First-principles data

r2SCANh run on Zn16Ge8Si7CN32 (P1, No. 1) finished: calculated electronic band gap = 3.98 eV
an optimally tuned hybrid with spin-orbit coupling run on Na2CuP (Cmcm, No. 63) finished: calculated electronic band gap = 1.48 eV
r2SCAN+rVV10 run on K2S2 (potassium disulfide) (P-62m, No. 189) finished: calculated electronic band gap = 1.74 eV
an optimally tuned hybrid with spin-orbit coupling run on CdZn4Te4Se (Imm2, No. 44) finished: calculated electronic band gap = 2.20 eV
an optimally tuned hybrid with spin-orbit coupling run on chalcopyrite CuBS2 finished: calculated electronic band gap = 2.94 eV; vs observed: band gap 3.61 eV (powder, UV-Vis diffuse reflectance)
r2SCAN+rVV10 run on AgGe2Te3 (P-3m1, No. 164) finished: calculated electronic band gap = 0.00 eV
HSE run on SrMgP2O7 (strontium magnesium pyrophosphate) (P21/c, No. 14) finished: calculated electronic band gap = 7.36 eV
DD-r2SCANH run on Er4O4S3 (Amm2, No. 38) (remark: 4f levels left out) finished: calculated electronic band gap = 3.45 eV
PBE0 run on KLiPbF6 (P-31c, No. 163) finished: calculated electronic band gap = 6.65 eV
HSE run on Al2CO (aluminum monoxycarbide) (R-3m, No. 166) finished: calculated electronic band gap = 1.76 eV
HSE run on Ca2Nb2O7 (Fd-3m) finished: calculated electronic band gap = 2.92 eV; vs observed: Ca2Nb2O7 (phase not stated): band gap 4.3 eV (powder)
r²SCAN run on Mg3Rh4As (Im-3m, No. 229) finished: calculated electronic band gap = 0.00 eV
HSE run on Ag2ZrTe3 (C2/m, No. 12) finished: calculated electronic band gap = 0.90 eV
QSGW run on GaSb (gallium antimonide) finished: calculated electronic band gap = 1.01 eV; vs observed: band gap 0.7 eV (ZnS type, 298 K)
HSE run on MnAlSi (I4mm, No. 107) finished: calculated electronic band gap = 2.04 eV
HSE run on GeSeS (P21/c, No. 14) finished: calculated electronic band gap = 2.61 eV
QSGW run on Ag2CdSnTe4 (I-42m, No. 121) finished: calculated electronic band gap = 0.89 eV
HSE run on stannite copper zinc germanium sulfide (I-42m, No. 121) finished: calculated electronic band gap = 1.67 eV; vs observed: band gap 2.25 eV (stannite, 300 K, direct)
r²SCAN run on Ag6TlTe2 (P4/mmm, No. 123) finished: calculated electronic band gap = 0.00 eV
HSE run on Ca2PN3 (Cmce) finished: calculated electronic band gap = 3.90 eV
DD-r2SCANH with spin-orbit coupling run on ordered inverse spinel zinc orthostannate (P4122, No. 91) finished: calculated electronic band gap = 4.36 eV
HSE run on HoAuS2 (P3m1, No. 156) (remark: 4f levels left out) finished: calculated electronic band gap = 1.83 eV
r2SCAN+rVV10 run on Ca2Hf7O16 (R-3, No. 148) finished: calculated electronic band gap = 4.88 eV
an optimally tuned hybrid with spin-orbit coupling run on ZrSnO4 (Cmmm, No. 65) finished: calculated electronic band gap = 4.57 eV
HSE run on NaZnPO4 (sodium zinc phosphate) (P21/c, No. 14) finished: calculated electronic band gap = 5.93 eV
HSE run on Li2ZnSnTe4 (I-42m) finished: calculated electronic band gap = 1.34 eV
r2SCAN+rVV10 run on Li2W2O7 (lithium ditungstate) (P-1, No. 2) finished: calculated electronic band gap = 4.02 eV; vs observed: band gap 4.03 eV (powder, UV-Vis diffuse reflectance)
G0W0 with spin-orbit coupling run on Ca2GaPN4 (Pmn21, No. 31) finished: calculated electronic band gap = 2.94 eV
G0W0 with spin-orbit coupling run on HgIn4P4S (R3m, No. 160) finished: calculated electronic band gap = 1.15 eV
HSE run on SnP2Se6 (R3, No. 146) finished: calculated electronic band gap = 1.34 eV
HSE run on CaB2C6 (Fmm2, No. 42) finished: calculated electronic band gap = 1.04 eV
HSE run on nordenskiöldine (CaSn(BO3)2) finished: calculated electronic band gap = 5.87 eV